Calculated properties

compound & symmetry & system & method & remark & result & measured \\
\hline
GaTaZr & Imma, No. 74 & - & rMS-RPBEl & - & ΔH$_f$ -0.35 eV atom⁻¹ & - \\
Ni$_2$LuYSb$_2$ & P$\bar{4}$m2, No. 115 & (2+2) SL & DFT-HSE06 & - & calculated E$_{gap}$ 0.38 eV & - \\
Mg$_2$BaS$_3$ & P$\bar{3}$m1, No. 164 & - & PET-MAD-S 1.6 (machine-learned potential) & - & compression modulus 63 GPa & - \\
Mg4CsPAs2 & P4/mmm & - & DFT-PBEsol & - & min. optical phonon freq. at Γ (imag. as negative) 42.25 cm⁻¹ & - \\
ditantalum silicide & I4/mcm, No. 140 & -1.2% uniaxial deformation along [100] & rSCAN & - & cell volume per atom 16.0 A^3/atom & - \\
Zn$_2$Ge$_2$P$_3$Sb & C2, No. 5 & - & DFT-HSE06 & - & ΔH$_f$ -0.18 eV atom⁻¹ & - \\
titanium orthosilicate & F$\bar{4}$3m, No. 216 & (001) in-plane biaxial strain of -1.5% & DFT-PBEsol & - & ΔE vs. the undeformed cell 2.627 meV atom⁻¹; mean biaxial stress (tension positive) -1.293 GPa & - \\
Cu$_3$V & Pm$\bar{3}$m, No. 221 & - & rSCAN & - & density of states N(E) averaged over approximately E$_F$ ± 0.2 eV 0.478 states/eV per atom; average Fermi velocity 4.148 10⁵ m/s; spin polarization near the Fermi level -6.24 %; largest single-site spin moment (m$_{max}$) 2.341 μB & - \\
WMoN$_4$ & Pmm2, No. 25 & - & RPA@r2SCAN & - & formation energy referenced to the P$\bar{6}$m2 phases of MoN$_2$ and WN$_2$ -3.828 meV atom⁻¹ & - \\
TlRbO & R3m, No. 160 & - & MACE-MPA-0 (machine-learned potential) & - & G$_H$ 10.44 GPa; isotropic Young's modulus in the Voigt–Reuss–Hill (VRH) scheme 27.59 GPa; C$_{11}$ 44.54 GPa; C$_{12}$ 21.13 GPa; C$_{13}$ 12.13 GPa; C$_{33}$ 51.66 GPa & - \\
Y$_2$Se$_2$S & P$\bar{1}$, No. 2 & - & DFT-PBEsol & - & static dielectric constant κ 17.3 & - \\
orthorhombic tridymite (silica) & C222$_1$, No. 20 & -2% uniaxial deformation along [001] & Vashishta (force field) & - & ΔE vs. the undeformed cell 0.745 meV atom⁻¹; uniaxial stress (tension positive) -0.841 GPa & - \\
LiSr$_2$O$_2$Br & R$\bar{3}$m, No. 166 & - & HISS+SOC & - & calculated E$_{gap}$ 5.06 eV & - \\
ZrTi$_4$N$_4$ & I4/m, No. 87 & (001) in-plane biaxial strain of -1.5% & DFT-r2SCAN & - & lattice strain perpendicular to the (001) planes 0.998 % & - \\
IrLi$_3$O$_4$ & Cmmm, No. 65 & - & DFT-PBEsol & not the ground state & min. optical phonon freq. at Γ (imag. as negative) 43.20 cm⁻¹ & - \\
InScSb$_2$S$_6$ & R3m, No. 160 & under biaxial strain of +3% in the (0001) plane, other dimensions fixed & rVV10 & - & min. optical phonon freq. at Γ (imag. as negative) -52.31 cm⁻¹ & - \\
orthorhombic magnesium silicon nitride & - & - & DFT-PBEsol & without LO-TO splitting & maximum zone-center phonon frequency (no LO-TO splitting) 946 cm⁻¹ & highest zone-centre phonon 1026 cm⁻¹ (wurtzite-derived orthorhombic, powder, Raman) \\
TiZr$_3$S$_8$ & R$\bar{3}$m, No. 166 & under 2 GPa pressure & r2SCAN+D3(BJ) & - & change in cell volume -5.025 % & - \\
MnTi$_4$Zr & P$\bar{1}$, No. 2 & - & DFT-HSE06 & - & density of states N(E) averaged over approximately E$_F$ ± 0.4 eV 0.534 states/eV per atom & - \\
Cd$_5$S$_3$Te$_2$ & I$\bar{4}$m2, No. 119 & -1.5% uniaxial deformation along [001] & DFT-PBEsol & - & min. optical phonon freq. at Γ (imag. as negative) 27.15 cm⁻¹ & - \\
In$_2$Al$_5$As$_4$Bi$_3$ & R3m, No. 160 & - & DFT-r2SCAN & - & cell volume per atom 28.2 A^3/atom & - \\
Cd$_3$N & P$\bar{6}$m2, No. 187 & - & DFT-PBEsol & - & cell volume per atom 17.3 A^3/atom & - \\
GaPtZr & P6$_3$/mmc, No. 194 & +1.5% [11$\bar{2}$0] uniaxial strain, lateral dimensions fixed & r2SCAN+SOC & - & density of states N(E) averaged over approximately E$_F$ ± 0.2 eV 0.556 states/eV per atom; ΔE vs. the undeformed cell 3.562 meV atom⁻¹; uniaxial stress (tension positive) 4.330 GPa & - \\
InWHf$_2$ & P4/mmm, No. 123 & - & vdW-DF3-opt2 & without LO-TO splitting & maximum zone-center phonon frequency (no LO-TO splitting) 170 cm⁻¹ & - \\